[r²SCAN] B3As2Sb (space group I-4m2): lattice constant a = 3.495 Å, lattice constant c = 14.88 Å, density = 5.558 g/cm³, mean distance to the nearest neighbour = 2.121 Å, shortest distance from B to its first shell of neighbours = 2.098 Å, longest distance from B to its first shell of neighbours = 2.226 Å
[HSE] chalcopyrite ZnGeAs2: lattice constant a = 5.701 Å, lattice constant c = 11.22 Å, density = 5.245 g/cm³, mean distance to the nearest neighbour = 2.449 Å, shortest distance from Zn to its first shell of neighbours = 2.468 Å, longest distance from Zn to its first shell of neighbours = 2.468 Å; vs measured: a = 5.67, c = 11.15 Å, density 5.32 g/cm³ (chalcopyrite)